First-principles data

DFT (r2SCAN) run on Sr2ScF7 (P2_1/c) finished: calculated bandgap energy = 7.18 eV
DFT (r2SCAN) run on Ta3S2 (Aem2), 300 K (remark: metallic, and in good metals electrons carry most of the heat; the lattice part leaves out scattering by electrons, so may be too high) finished: lattice thermal conductivity κ_L in the a direction = 13 W/m-K, κ_L along b = 7.6 W/m-K, κ_L,c = 19 W/m-K
HSE06 with spin–orbit coupling run on Sc4SeS5 (C2/m) finished: Seebeck coefficient S of the undoped material at 600 K = -387 μV K⁻¹, Seebeck coefficient S of the undoped material at 900 K = -295 μV K⁻¹
r2SCAN+rVV10 run on Mg2TeS (I-42d) finished: calculated lowest direct energy gap with spin–orbit effects = 3.00 eV
DFT (r2SCAN) run on YTiO3F (C2/m), 600 K finished: lattice thermal conductivity κ_L in the a direction = 2.3 W/m-K, κ_L along b = 3.5 W/m-K, κ_L,c = 1.8 W/m-K
r2SCAN+U run on layered LiCoO2, 300 K finished: lattice thermal conductivity κ_L in the a direction = 41 W/m-K, κ_L along b = 41 W/m-K, κ_L,c = 8.3 W/m-K; vs experiment: thermal conductivity = 4 W/(m K) (polycrystal, 280 K, steady-state)
r2SCAN+rVV10 and r2SCAN run on In2TeSe (P-6m2) finished: electron Fröhlich coupling constant = 0.209, conduction-band polaron binding energy = 4.6 meV, m*_pol (electron) = 0.096 m0, hole polaron coupling constant (Froehlich alpha) = 0.418, hole polaron binding energy = 9.4 meV, mean polar LO phonon energy = 22 meV
DFT (r2SCAN) run on NaMg2(SeO3)2(OH) (Pnma) finished: strongest IR peak position = 719 cm-1, IR intensity of the most intense mode = 1082 km/mol, total integrated IR intensity = 5691 km/mol, highest LO frequency of the IR-active modes = 3804 cm-1